Computed values

Within DFT-r2SCAN, orthorhombic ordered Ge0.25Si0.75 (Cmcm) is found to have a calculated minimum direct energy gap of 0.767 eV. Within DFT-PBE, the (10-10) surface of α-NiS (P63/mmc) (11.9 Å film) is found to have an average nearest-neighbor distance ⟨dNN⟩ of 2.340 Å, a z_max − z_min of the slab's atomic positions of 10.84 Å and a shortest interatomic distance of 2.325 Å. W substituting for Mo in 2H-molybdenum(IV) selenide (1/8 substitution) was studied in DFT-HSE06, where its calculated widest DOS gap near the Fermi level EF equals 1.375 eV and its calculated occupied-unoccupied gap equals 1.375 eV. In the lab, undoped MoSe2 (P63/mmc) shows a band gap of 1.2 eV (single crystal, optical absorption). trigonal ordered Mg0.5Zn0.5O (P3m1) was studied in DFT-HSE06, where its calculated band-gap energy equals 3.50 eV. Experimentally, Mg0.5Zn0.5O (alloy) has a band gap of 4.5 eV (film, metastable solid solution). Sb substituting for Sn (next to 1 Ge and 3 Si) in Sn2GeSi (R3m) (6.25% Sb) was studied in SCAN, where its DOS within ~0.4 eV of EF equals 0.175 states/eV per atom. Within DFT-PBE, orthorhombic Rb2PtS2 (Immm) is found to have an average volume per atom of 27.3 Å^3/atom. Experiment gives Rb2PtS2 (Immm) a volume of 26.33 Å³/atom (diffraction). Within DFT-PBEsol, a neutral As vacancy in CuAu-ordered Ga2PAs (P-4m2) (32-atom cell, from the pure elements) is found to have an E_f of 3.10 eV. Within optB88-vdW, an atomically thin sheet of trigonal hafnium(IV) telluride (HfTe2) (P-3m1) (1L) is found to have a DOS within ~0.2 eV of EF of 0.155 states/eV per atom. Within DFT-PBE, the (100) monoclinic ZrTi5N6 surface (C2/m) (t_film = 13.0 Å) is found to have a specific surface energy of 1.49 J/m^2. Within DFT-PBE, the (100) surface of FeAlF5 (Immm) (3.6 Å film) is found to have an electron affinity (EA) of 4.81 eV. Neutral antisite Te on the Bi sublattice in a sheet of BiSbTe3 (20-atom supercell, elemental reference states) was studied in DFT (LDA) (remark: doubtful: it includes the strain energy of another functional's geometry), where its E_f equals 1.10 eV. Within PBE+D3(BJ), a sheet of ε-InSe (P-6m2) (1 layer) is found to have an energy of cleavage of 0.31 J/m^2. Within RPBE, the (111) L1₂-ordered AgPt3 surface (t_film = 9.1 Å) is found to have a DOS within ~0.2 eV of EF of 0.856 states/eV per atom. Within MACE-MPA-0 (machine-learned potential), rhombohedral InBP2 (R3m) is found to have a C44 of 23.90 GPa, a Voigt-Reuss-Hill Poisson ratio ν_VRH of 0.358, a theoretical Vickers hardness (Hv, empirical model) of 3.391 GPa, a longitudinal sound velocity vl (polycrystalline) of 4.882 km s⁻¹, a transverse sound velocity vt of the polycrystalline aggregate of 2.296 km s⁻¹ and a Debye temperature ΘD from the average sound velocity of 292.1 K. monoclinic Ga3As2PO12 (C2) was studied in DFT-PBEsol, where its modulus of rigidity (Hill average) equals 22.56 GPa, its Hill-averaged Young's modulus equals 55.80 GPa, its highest Gamma-point phonon wavenumber of the calculated cell equals 1118 cm⁻¹, its mixing enthalpy with respect to P3121 GaPO4 and P3121 GaAsO4 equals 1.039 meV per atom, its Voigt-Reuss-Hill Poisson ratio ν_VRH equals 0.237 and its longitudinal sound velocity vl (polycrystalline) equals 4.063 km s⁻¹. the (010) orthorhombic Ge2N2O surface (Cmc2_1) (t_film = 5.8 Å) was studied in DFT-PBE, where its electron affinity (EA) equals 4.91 eV. Neutral antisite Si on the C sublattice in orthorhombic CSi7 (Amm2) (supercell size: 32 atoms, chemical potential limit: C-rich) was studied in DFT (LDA) (remark: doubtful: it includes the strain energy of another functional's geometry), where its E_f equals -2.70 eV. Within DFT-PBE, the (11-20) face of rhombohedral strontium nitride fluoride (Sr2NF) (R-3m) (t_film = 7.6 Å) is found to have a specific surface energy of 0.82 J/m^2. Within DFT-PBE, the (100) surface of In2SeS (Pmn21) (4.1 Å film) is found to have an ionisation energy of 5.60 eV. tetragonal zinc(II) chloride (ZnCl2) (I-42d) was studied in AM05, where its average volume per atom equals 27.8 Å^3/atom. As measured, ZnCl2 (P21/c) has a volume of 25.10 Å³/atom (diffraction). A neutral C monovacancy in zinc-blende carborundum (32 atoms/cell) was studied in DFT-PBE (remark: doubtful: the moment doesn't fit the electron count, so bands are partly filled on this k-mesh), where its total spin magnetic moment of the cell equals 0.516 μB and its maximum local spin moment equals 0.032 μB. Within DFT-r2SCAN, an atomically thin sheet of rhombohedral BiSbSeTe2 (R3m) (2L) (remark: doubtful) is found to have an electron affinity (EA) of 4.32 eV. A neutral O monovacancy (3-fold site) in orthorhombic MgSn2O4 (Imma) (28 atoms/cell) was studied in DFT-r2SCAN, where its calculated widest DOS gap near the Fermi level EF equals 0.841 eV and its calculated occupied-unoccupied gap equals 0.841 eV. Within DFT-r2SCAN, the (010) face of arsenopyrite (iron arsenide sulfide) (t_film = 5.6 Å) (remark: doubtful) is found to have an ionisation energy of 5.13 eV. Ga substituting for Si (site 3 of 5) in trigonal SnSi5Ge6 (P3m1) (1/15 substitution) was studied in DFT-PBEsol (remark: doubtful: it includes the strain energy of another functional's geometry), where its substitution energy equals -0.20 eV. Within DFT-r2SCAN, HfTiTa2Si8 (Cm) is found to have a DOS within ~0.4 eV of EF of 0.374 states/eV per atom and a mixing enthalpy with respect to C2/m TiTaSi4 and C2/m HfTaSi4 of 1.659 meV per atom. Within DFT-PBEsol, an atomically thin sheet of ordered Sn0.25Ge0.75Se (remark: doubtful) is found to have an ionisation energy of 4.51 eV. The (001) face of ferrite (elemental iron) (t_film = 11.3 Å) was studied in DFT-r2SCAN (remark: doubtful: it includes the strain energy of another functional's geometry), where its specific surface energy equals 2.27 J/m^2. Experimentally, Fe (Im-3m) has a mean surface energy of 2 J/m² (rounded value). hexagonal ordered Sn0.5Ge0.5 (P6_3mc) was studied in DFT (LDA), where its DOS within ~0.2 eV of EF equals 0.045 states/eV per atom. trigonal InAl2Sb3 (P3m1) was studied in PET-OMAD-S+D3(BJ) (machine-learned potential), where its average volume per atom equals 29.8 Å^3/atom. An atomically thin sheet of monoclinic Bi3SbS2TeSe3 (Cm) (2L) was studied in PBEsol+D3 (remark: doubtful), where its electron affinity (EA) equals 5.43 eV. Within SCAN, LiNbO3-type GaFeO3 (R3c) (remark: not the ground state; doubtful: it includes the strain energy of another functional's geometry) is found to have a formation energy from the elements of -1.84 eV atom⁻¹.